4H-ZnS, Li_{Zn} / the study of a defect (r²SCAN, against HSE06's band edges, with one trapped carrier's self-interaction removed) / dopant's formation energy in mid-gap -0.17 eV
lutetium uranium hafnium oxide (Lu2UHfO8) (I-4) / hybrid DFT (HSE06) / volume 11.8 Å³ per atom
vanadium oxide (V3O4) (P1) / r²SCAN+U / shear modulus 89 GPa / Young's modulus 223 GPa
W5Os2Ir5 (P2/m), (001) surface, slab: large / RPBE / adsorption energy of N by RPBE -1.03 eV / adsorption energy of O by RPBE -1.04 eV / adsorption energy of N less that of O by RPBE 0.00 eV
BiTe2O5I (Amm2), Sb_{Te} / r²SCAN, against HSE06's band edges / defect's donor level, below the conduction-band bottom 2.19 eV / defect's acceptor level, above the valence-band top 0.91 eV / defect's deepest level, from the nearer band edge 0.91 eV
Zr15WO9N16 (R3) / DFT (r2SCAN) / shear modulus 95 GPa / Young's modulus 245 GPa
Li2Ca2MgSn2Te6 (R3m), H_{i} / the study of a defect (r²SCAN+rVV10, against HSE06's band edges) / defect's formation energy in mid-gap, under the growth that favours it 1.46 eV
BaLaNiPaO6 (Pc), V_{O} (q = 0) / r²SCAN+U / change of the net moment by a vacancy 0.00 μB
RuIrSbTeS2(010) surface (P21) / r²SCAN+rVV10 (remark: may be polar) / surface energy 1.39 J/m²
chalcopyrite MgSiAs2 (I-42d) / DFT (r2SCAN) / formation energy -0.42 eV per atom
CsOH (Pnna) / hybrid DFT (HSE06) / net magnetic moment 0.00 μB per atom
cadmium zinc beryllium telluride (Cd2ZnBeTe4) (I-4) / DFT (r2SCAN) / formation energy -0.53 eV per atom
thallium magnesium iodide (TlMgI3) (Pnma) / DFT (r2SCAN) / computed least direct gap 3.44 eV / computed band gap with spin-orbit coupling 2.29 eV
nickel boride (Ni2B) (I4/mcm), (101)-oriented surface / the study of adsorption in the RPA (on RPBE's orbitals and structures) / energy of CO on one atom less that at its best other site, in the RPA -0.26 eV
intermetallic CeNi2Zn3 (P6/mmm) / DFT (r2SCAN) / density 8.05 g/cm³ / energy above competing phases -12 meV/atom / cohesive energy 3.31 eV/atom / states at Fermi level 0.83 per eV per atom
half-Heusler LiInSn / DFT (r2SCAN) / density 5.27 g/cm³ / cohesive energy 2.67 eV/atom / states at Fermi level 0.041 per eV per atom
lanthanum zinc oxide (La5Zn2O2) (Ima2) / r²SCAN+rVV10 / elongation of the equilibrium shape 1 / flatness of the equilibrium shape 1.04 / share of the equilibrium shape on its main form of face 15 % / mean surface energy of the equilibrium shape 1.00 J/m² / formation energy of a 5 nm particle -1.266 eV per atom / sphericity of the equilibrium shape 0.97
scandium rhenium carbide (ScReC2) (P63/mmc), (10-11)-oriented surface / DFT (r2SCAN) / work function 3.91 eV
intermetallic Ti4Re2OsPd (P4/mmm) / DFT (r2SCAN) / shear modulus 105 GPa / Young's modulus 273 GPa
LaBiO2Se (I41/amd) / DFT (r2SCAN) / shear modulus 28 GPa / Young's modulus 76 GPa
AlAs (P63) / r²SCAN+rVV10 / formation energy -0.56 eV per atom [experiment: AlAs (F-43m): formation enthalpy = -120 kJ/mol]
ordered Cu2Se2.5S0.5(021) surface (Pmmn) / DFT (r2SCAN) / work function 5.28 eV
orthorhombic CaSiN2 / DFT (r2SCAN) / volume 12.0 Å³ per atom [experiment: volume = 12.11 Å³/atom (150 K, diffraction)]
gadolinium titanium oxide (Gd4Ti3O12) (P21/c) / DFT (r2SCAN) / bulk modulus 152 GPa
hafnium gallium aluminum antimonide (HfGa23Al8Sb32) (Imm2) / r²SCAN+rVV10 (remark: the magnetic order is undecided) / largest atomic moment 0.34 μB / magnetisation 0.00 T / size of the spin polarisation at Fermi level 0.00 % / lead of parallel spins over the best other order -3 meV per magnetic atom
La31SnO32Se8S16 (Cm) / DFT (r2SCAN) / energy above competing phases 19 meV/atom / cohesive energy 6.29 eV/atom
ordered WTe0.5S1.5 (P3m1) / hybrid DFT (HSE06) / computed least direct gap 1.26 eV / computed band gap with spin-orbit coupling 0.78 eV
aluminum boride (Al23B50) (P-1) / DFT (r2SCAN) / net magnetic moment 0.00 μB per atom
cesium niobium oxide (CsNb3O8) (Cmcm) / DFT (r2SCAN) / shear modulus 16 GPa / Young's modulus 44 GPa
CaY2Co2Si3O12 (I41/acd) / r²SCAN+U / shear modulus 80 GPa / Young's modulus 207 GPa
manganese platinum iodide (Mn7Pt2I14) (P-3), (10-12)-oriented surface / r²SCAN+U+rVV10 / surface energy 0.20 J/m²
Ag2Cu2MgCdSi2Te8 (P1) / hybrid DFT (HSE06) / computed band gap 1.71 eV